Simulation summary

10H-carborundum (space group P3m1), at 4 GPa | Tersoff (force field) | volume 10 Å³/atom [experiment: SiC (P3m1) at ambient pressure: volume = 10.34 Å³/atom (diffraction)]
HfTa2N (space group P4/nmm) | DFT (r2SCAN) | lattice constant a 3.291 Å | lattice constant c 11.16 Å | density 15.24 g/cm³ | mean distance to the nearest neighbour 2.310 Å
In2SSe2 (space group Cc) | hybrid DFT (HSE06) | theoretical band gap 2.0 eV
vacancy-ordered double perovskite cesium hexabromozirconate | r²SCAN+rVV10 (remark: doubtful) | electron effective mass 1.59 m_e